Formula	Symmetry	System	Method	Remark	Net moment [μB/atom]	measured
Sb2CrO2Se3	I4/mmm, #139	-	r²SCAN	-	0.38	-
Ti2MoCr	Fm-3m, #225	-	MVS	not the ground state	0.83	-
MnFePd	I4mm, #107	-	optB88-vdW	not the ground state	2.20	-
VSi3C4	Cm, #8	-	optB88-vdW	-	0.12	-
BaSr2NiS2O2	P1, #1	-	vdW-DF-cx	-	0.25	-
CsScMnCl6	P312, #149	-	revPBE0	-	0.56	-
FeCo2NiN	P4/mmm, #123	at the lattice parameters of FeCo2PdN	TM	-	1.28	-
Ir3Co	Pm-3m	on the lattice of Ir3Rh	rSCAN	-	0.75	-
NaMnSb	P4/nmm, #129	-1.5% axial strain in the [100] direction	r2SCAN+rVV10	-	0.00	-
FeCuAl	P4/nmm, #129	-	optB86b-vdW+SOC	-	0.66	-
LiFeCl4	I-4, #82	-	PBEsol+U	-	0.83	-
TiMoPtNi	Pmmm	on the lattice of VMoPtNi	SCAN	-	0.00	-
Co2FeAl	Fm-3m	-3% biaxial strain in the (001) plane	r2SCAN+rVV10	-	1.25	unstrained Co2FeAl (Fm-3m): saturation moment per atom = 1.317 μB
PtNO2F6	Cmmm, #65	pressurized to 3 GPa	optPBE-vdW	-	0.10	-
LaCo2In2B	P4/mmm, #123	-	r2SCAN+SOC	-	0.33	-
CdMnP	P4/nmm, #129	-	r²SCAN	-	1.27	-
GdFe2Si2	I4/mmm, #139	-	MGGAC	-	2.21	-
BaSrRuCdO6	Cm, #8	-	GGA-PBEsol	-	0.20	-
FeCu4S4	I-42m, #121	+3% axial strain in the [001] direction	HISS	-	0.44	-
EuAg5	F-43m, #216	-	DFT-LDA	-	1.17	-
D022 VPd3	-	under biaxial strain of -2% in the (001) plane	HSE	doubtful: the run may have ended in a false, metastable or unconverged electronic or spin state	0.29	-
GdVO4	P4/nbm	-3% uniaxial strain along [110], other dimensions held	HSE	-	1.17	-
NbV2Fe3Ir3Ni3	P-1, #2	-	r²SCAN	doubtful	0.44	-
Ni5PtCo2	I4/mmm, #139	-	r²SCAN	-	1.01	-
MgZrFe4	F-43m	-	HSE	-	1.59	-
Cu2CoCrO4	C2/m, #12	-	PBEsol+U	doubtful: the run may have ended in a false, metastable or unconverged electronic or spin state	0.25	-
PtNi2Ga	P4/mmm, #123	-	HISS	doubtful: it relaxed to a cell whose proportions differ from the given one's by over 8%	0.38	-
W2NbVTe8	Imm2, #44	-	r2SCAN+rVV10	-	0.16	-
BaLaCoO4	I4mm, #107	-	optB88-vdW	-	0.35	-
CuMoO4-III	P-1, #2	-	HSE	not the ground state	0.17	-
B2 MnPd	Pm-3m	-	PBEsol+SOC	not the ground state	2.20	-
Fe4Ir	I4/m	+2% uniaxial strain along [110]	GGA-PBEsol	-	2.05	-